DFT results

According to GW (G₀W₀@PBEsol), CsCuTe in P-6m2 has a theoretical min. direct gap of 1.381 eV. According to GAM, TaPd5 in Cmmm (biaxial ε_∥ = +0.8%, (010) plane) has an average volume per atom of 16.0 Å3/atom. At the hybrid DFT (HSE06) level, SnGe in P63mc (+1% strain along [0001], no Poisson relaxation) shows an electronic DOS in a window of about ±0.2 eV centered on the Fermi energy of 0.007 states/eV per atom. At the MACE-MPA-0 (machine-learned potential) level, TiRhCu in C2/c (+3% biaxial strain in the (010) plane) shows a total energy per atom referenced to zero strain of 23.31 meV atom⁻¹ and a mean in-plane stress σ_∥ (positive = tensile) of 8.398 GPa. At the DFT (r2SCAN) level, Sc3In3ZrSe8 in R-3m shows a crystallographic density D_x of 4.979 g/cm³, a mean nearest-neighbor separation of 2.810 Å, a lattice parameter a of 7.772 Å, a cell length c of 22.99 Å and an average distance from the Zr site to its 6 nearest neighbors of 2.713 Å. At the DFT (r2SCAN) level, Al4NPAs2 in Amm2 (at the lattice parameters of Ga4NPAs2) (remark: without LO-TO splitting) shows a highest phonon wavenumber at q = 0 (without LO–TO splitting) of 540 cm-1. According to DFT (r2SCAN), RhCu2Al2 in Cm (at the lattice parameters of AgCu2Al2) has an electronic DOS in a window of about ±0.2 eV centered on the Fermi energy of 0.335 states/eV per atom, an orientationally averaged unscreened plasma frequency of 4.861 eV and an orientation-averaged ρλ product of 13.40 10⁻¹⁶ Ω m². At the hybrid DFT (HSE06) level, Cd3Zn2Se2S2Te in Imm2 shows a crystallographic density D_x of 5.194 g/cm³, a mean nearest-neighbor separation of 2.486 Å, a lattice parameter a of 4.194 Å, a unit-cell parameter b of 21.11 Å, a cell length c of 5.905 Å and an avg. distance from Se to its 4 NNs of 2.544 Å. At the DFT (PBEsol) level, CsKBi2O4 in C2 shows an isotropic aggregate V_S of 1.272 km/s and a Debye temperature from elastic constants of 151.2 K. At the optB88-vdW level, RuCuGaAl in F-43m shows a formation energy from the elements of -0.24 eV atom⁻¹. At the DFT (PBEsol) level, Mg2Te3O in P21 (remark: doubtful) shows a total (electronic + ionic) dielectric constant of 22.7. At the PBEsol+D3 level, Al4AsSb3 in I-42m shows an average volume per atom of 27.5 Å3/atom. At the revTPSS level, Au4Zn2Al in I4/mmm (remark: doubtful: it includes the strain energy of another functional's geometry) shows a formation energy from the elements of -0.19 eV atom⁻¹. At the DFT (r2SCAN) level, Mg2NF in R-3m shows an average volume per atom of 10.9 Å3/atom. In the lab, Mg2NF (I41/amd) shows a volume of 11.00 Å³/atom (diffraction). According to PET-OMAD-S (machine-learned potential), Pt3Pd3Ge2Si in P-6 has a formation energy from the elements of -0.60 eV atom⁻¹. According to DFT (r2SCAN), TiSiC2 in R3m (biaxial ε_∥ = -1%, (0001) plane) has an average volume per atom of 11.5 Å3/atom.